quaternary Heusler MnFeCoGa (F-43m)
functional: r2SCAN
lattice parameter a: 5.775 Å
crystallographic density Dx: 8.255 g/cm3
average distance from each atom to its closest neighbor: 2.501 Å
min. Mn–1NN distance: 2.501 Å
maximum distance from Mn to its first-shell neighbors: 2.501 Å
lab value: a = 5.81 Å (powder XRD)